Computed values

CeHfO4 (C2/c) / rSCAN (remark: doubtful: it includes the strain energy of another functional's geometry) / formation energy per atom -3.80 eV per atom
β-CdAu / PBEsol / formation energy per atom -0.20 eV per atom; vs expt.: formation enthalpy -37.8 kJ/mol